DFT results

| Formula | Symmetry | Case | Method | Remark | Calculated band-gap energy [eV] | measured |
|---|---|---|---|---|---|---|
| AlInPSb (010) | Cc | thickness t = 4.2 Å | evGW0@r²SCAN | - | 3.32 | - |
| Al₃LaO₆ (001) | C2/c | thickness t = 8.2 Å | DFT-HSE06 | - | 4.77 | - |
| Ca3S5O | Imm2 | - | HISS | - | 2.59 | - |
| Al3In2As2Sb3 | Cm | - | DFT-HSE06 | - | 1.31 | - |
| Ru₄VHf₅ | P4/mmm | - | PBEsol+DMFT | not the ground state | 0.00 | - |
| AlS | Pnnm | - | AM05 | - | 1.81 | - |
| Al₃Cu₂Rh | P3̄m1 | - | DFT-HSE06 | - | 0.00 | - |
| MgCaO₄ | P2₁/c | - | DFT (LDA) | - | 3.49 | - |
| TlRuOCl₄ | C2/m | isolated sheet, 1 monolayer | rVV10 | - | 0.00 | - |
| Zn₃Ca₂Sr (110) | P4/mmm | thickness t = 7.8 Å | DFT-PBEsol | - | 0.00 | - |
| ScAuIn | P-6m2 | (11-20) surface, 7.0 Å film | DFT-r2SCAN | - | 0.00 | - |
| BiAgCs₂ | Cmcm | - | PBEsol+D3 | - | 0.98 | - |
| SrLa4Se5 | I4/mmm | (110) surface, 6.0 Å film | DFT-HSE06 | - | 0.00 | - |
| Pd₂LaGeSb | P4/nmm | - | mBEEF | - | 0.00 | - |
| Ag6ZrSnSe8 | Amm2 | - | DFT-HSE06 | - | 0.00 | - |
| PdF₃ (101̄0) | P321 | thickness t = 10.9 Å | DFT (LDA) | - | 0.00 | - |
| V₄KCs₃N₈ | P4̄m2 | - | WC | - | 0.54 | - |
| CuSr₂O₃ | Immm | - | DFT-HSE06 | doubtful: the cells may be in different spin or electronic states, so their differences needn't come from the stated change | 0.00 | optical gap 1.5 eV (roughly, the absorption edge, at an unstated temperature) |
| ZnSrO₂ (100) | Pna2₁ | thickness t = 9.4 Å | DFT-HSE06 | - | 3.24 | ZnSrO2 (Pnma): band gap 3.95 eV (nanostructure, optical absorption edge) |
| ZrHfBr₄Cl₂ | C2 | - | HSE06+D3(BJ) | - | 0.44 | - |
| AlIrLu (101̄0) | P6̄2m | thickness t = 12.0 Å | DFT-HSE06 | - | 0.00 | - |
| PtZr₂Mg | - | (110)-oriented film, ~12 Å thick, outermost Mg replaced by Ca | DFT-HSE06 | - | 0.00 | - |
| FeMn | P6̄m2 | - | DFT-r2SCAN | - | 0.00 | - |
| MoTa₃ (010) | P2₁/m | thickness t = 6.9 Å | DFT-HSE06 | - | 0.00 | - |
| CuYOSe | P4/nmm | - | GW (G0W0@HSE06) | - | 2.39 | optical gap 2.58 eV (tetragonal, powder, direct, diffuse reflection) |
| Sr4Zn | I4/m | (001) surface, 8.0 Å film | vdW-DF3-opt1 | - | 0.00 | - |
| ordered Cd₀.₂Hg₀.₈S (010) | Cm | thickness t = 4.2 Å | DFT-HSE06 | - | 2.19 | - |
| Pd4Au3 | Immm | - | HISS | - | 0.00 | - |
| Sn₂CuLa₈ (010) | P1̄ | thickness t = 6.4 Å | HSE03 | - | 0.00 | - |
| ZnKSb | P6̄m2 | - | HSEsol | - | 1.06 | - |
| AlZr₂N (112̄0) | R3̄m | thickness t = 8.0 Å | DFT-HSE06 | - | 0.00 | - |
| HNiOCl (112̄0) | P6₃mc | thickness t = 8.3 Å | DFT-PBEsol | - | 0.35 | - |